DFT results

Compound; Symmetry; System; Method; Ionization energy [eV]; experiment
Sr₂PH(112̄0) surface; P3m1; d_slab = 6.6 Å; PBEsol; 3.20; -
rhombohedral BiI₃; -; nanosheet, 2 layers thick; LAK; 6.60; BiI3 (R-3): ionisation energy 6.3 eV (film, ultraviolet photoelectron spectroscopy)